Computed values

DFT-HSE06 predicts that BaAuIn₃ (I4mm) ((110) biaxial strain, ε_∥ = +2%, ε_⊥ = 0) (remark: without LO-TO splitting) has a top zone-centre optical mode of 132 1/cm.

DFT-HSE06 gives La₂SSe₂ (Immm) a computed energy gap of 2.39 eV.

DFT-r2SCAN gives TiAg₂ (Cmcm) (remark: not the ground state) a volume per atom of 16.8 A^3/atom.

DFT-PBEsol gives AgAuSn (R-3m) a ΔE_f of -0.07 eV per atom.

r²SCAN+SOC gives LaRh₂Si₂P (I4/mmm) a N(E) within ~0.2 eV of E_F of 0.430 states/eV per atom.

DFT-PBEsol predicts that Ag₂HgSnS₂Se₂ (Fmm2) ((001) plane strained biaxially by +2.4%) has a lowest ω_opt(Γ) (< 0 if imaginary) of 19.95 1/cm.

When unstrained Si (Fd-3m) is measured, the volume is 20.02 Å³/atom (diffraction). SevenNet-0 (machine-learned potential) predicts that open-framework Si (Si24) (Cmcm) (+1% biaxial strain in the (010) plane) has a volume per atom of 22.3 A^3/atom.

PET-OMat-S (machine-learned potential) gives Ti₃WRu₄ (P4/mmm) a lowest ω_opt(Γ) (< 0 if imaginary) of 76.99 1/cm.

HSEsol predicts that Au₂Cu (I4/mcm) (remark: doubtful) has a N(E) within ~0.2 eV of E_F of 0.283 states/eV per atom.

SOGGA gives VAsP (C2/m) a computed energy gap of 0.00 eV.

SevenNet-0 (machine-learned potential) predicts that K2Li2PtO4 (C2/m) has a ΔE_f of -1.33 eV per atom.

As measured, unstrained HfSiO4 (I41/amd) has a volume of 10.73 Å³/atom (diffraction). DFT (LDA) predicts that HfSiO4 (I41/amd) (-2% biaxial strain in the (110) plane) has a volume per atom of 10.3 A^3/atom.